According to SevenNet-l3i5 (machine-learned potential), HfMoCo4 (space group F-43m) (remark: without LO-TO splitting) has a maximum zone-center phonon frequency (no LO-TO splitting) of 344 cm⁻¹.
At the SevenNet-l3i5 (machine-learned potential) level, Au2 Mg1 Ta1 (space group P4/mmm) (remark: without LO-TO splitting) shows a maximum zone-center phonon frequency (no LO-TO splitting) of 217 cm⁻¹.
At the HISS level, Au3 Ge1 Sr2 (space group R-3m) (remark: without LO-TO splitting) shows a maximum zone-center phonon frequency (no LO-TO splitting) of 145 cm⁻¹.
At the PET-OMat-S (machine-learned potential) level, PdTe2 (space group P-3m1) (-2.25% uniaxial strain along [0001]) (remark: without LO-TO splitting) shows a maximum zone-center phonon frequency (no LO-TO splitting) of 175 cm⁻¹.
At the SevenNet-0 (machine-learned potential) level, Cd1 Mg1 S3 Zn1 (space group R3m) (remark: without LO-TO splitting) shows a maximum zone-center phonon frequency (no LO-TO splitting) of 323 cm⁻¹.
At the rVV10 level, Ge3Sb2SeTe5 (space group R3m) (remark: without LO-TO splitting) shows a maximum zone-center phonon frequency (no LO-TO splitting) of 184 cm⁻¹.
According to PET-OMat-S (machine-learned potential), As1 Ga1 Mo1 (space group P4/nmm) (remark: without LO-TO splitting) has a maximum zone-center phonon frequency (no LO-TO splitting) of 276 cm⁻¹.
At the r²SCAN level, Au2 Cd1 Si1 Te4 (space group I-4) (remark: without LO-TO splitting) shows a maximum zone-center phonon frequency (no LO-TO splitting) of 319 cm⁻¹.
At the PET-OMat-S (machine-learned potential) level, hcp Ag (space group P63/mmc) (under biaxial strain of +1% in the (11-20) plane) (remark: without LO-TO splitting) shows a maximum zone-center phonon frequency (no LO-TO splitting) of 147 cm⁻¹.
According to r²SCAN, AlBP2 (space group P-4m2) (at 12 GPa) (remark: without LO-TO splitting) has a maximum zone-center phonon frequency (no LO-TO splitting) of 729 cm⁻¹.
According to GGA-PBEsol, Hf3ScTi4P4 (space group I4mm) (remark: without LO-TO splitting) has a maximum zone-center phonon frequency (no LO-TO splitting) of 397 cm⁻¹.
According to r²SCAN, Al2 Cu1 P1 Se2 (space group I-4m2) (remark: without LO-TO splitting) has a maximum zone-center phonon frequency (no LO-TO splitting) of 439 cm⁻¹.
At the rVV10 level, O3 Sb2 (space group P21/c) ((010) biaxial strain, ε_∥ = -3.6%, ε_⊥ = 0) (remark: without LO-TO splitting) shows a maximum zone-center phonon frequency (no LO-TO splitting) of 590 cm⁻¹. Experiment gives unstrained O3 Sb2 (Pccn) a highest zone-centre phonon of 683 cm⁻¹ (by Raman scattering).
According to PET-OMAD-S (machine-learned potential), Cu2 Se2 Si1 Te2 Zn1 (space group Fmm2) (under uniaxial strain of -2% in the [001] direction) (remark: without LO-TO splitting) has a maximum zone-center phonon frequency (no LO-TO splitting) of 364 cm⁻¹.
At the r²SCAN level, Cu2HgBrCl2I (space group P1) (+1.6% biaxial strain in the (001) plane, other dimensions held) (remark: without LO-TO splitting) shows a maximum zone-center phonon frequency (no LO-TO splitting) of 235 cm⁻¹.
At the r²SCAN level, Rb2KTcO4 (space group I-4) (at 10 GPa) (remark: without LO-TO splitting) shows a maximum zone-center phonon frequency (no LO-TO splitting) of 845 cm⁻¹.